Simulation summary

MoLi4O5 (No. 79) by hybrid DFT (HSE06) → theoretical band gap 4.41 eV
B2 lithium aluminide by DFT (r2SCAN) → theoretical band gap 0.00 eV; vs measured: LiAl (NaTl type, Fd-3m): band gap 0 eV (metallic, no gap)
Ga2CaSiO6 (No. 2) by DD-r²SCANH with spin-orbit coupling → theoretical band gap 7.06 eV
TaIn3Te4 (No. 217) by rev-vdW-DF2 → theoretical band gap 1.07 eV
zirconium selenite (No. 147) by DFT (r2SCAN) → theoretical band gap 4.11 eV
RbNa2H2F (I-4m2) by r²SCAN+rVV10 → theoretical band gap 4.02 eV
CsBaAs (Pnma) by r²SCAN+rVV10 → theoretical band gap 1.55 eV
Li2GeO3 (Cmc21) by DFT (r2SCAN) → theoretical band gap 4.37 eV; vs measured: optical gap 6.0 eV
CsBS2 (No. 140) by DFT (r2SCAN) → theoretical band gap 3.96 eV
CuK3I4 (No. 217) by hybrid DFT (HSE06) → theoretical band gap 3.99 eV
NaBa2Nb3O10 (I-4m2) by hybrid DFT (HSE06) → theoretical band gap 2.77 eV
Bi2Li4KI (No. 123) by hybrid DFT (HSE06) → theoretical band gap 0.36 eV
Cs3CdBr5 (I4/mcm) by hybrid DFT (HSE06) → theoretical band gap 4.35 eV
VGa2TlSe6 (No. 1) by r²SCAN+rVV10 → theoretical band gap 0.89 eV
carbon tetrachloride (No. 215) by hybrid DFT (HSE06) → theoretical band gap 5.20 eV
ZrPt2Se6 (No. 164) by r²SCAN+rVV10 → theoretical band gap 0.00 eV
Sn2Rb2S5 (No. 63) by hybrid DFT (HSE06) → theoretical band gap 3.20 eV
AlAuSe2 (No. 72) by hybrid DFT (HSE06) → theoretical band gap 2.10 eV
CsP4N7 (No. 62) by hybrid DFT (HSE06) → theoretical band gap 5.26 eV
As2Te2S (No. 14) by DD-r²SCANH with spin-orbit coupling → theoretical band gap 1.49 eV
ThPb2Se4 (No. 122) by r²SCAN+rVV10 → theoretical band gap 1.72 eV
tin monosulfide (No. 40) by vdW-DF3-opt2 → theoretical band gap 0.32 eV; vs measured: SnS (Pnma): band gap 1.09 eV (300 K, indirect)
ZnRuLu2 (No. 225) by r²SCAN+rVV10 → theoretical band gap 0.00 eV
bismuth tellurochloride (No. 62) by hybrid DFT (HSE06) → theoretical band gap 1.92 eV; vs measured: BiTeCl (polar hexagonal layered, P63mc): band gap 0.7 eV (optical spectroscopy)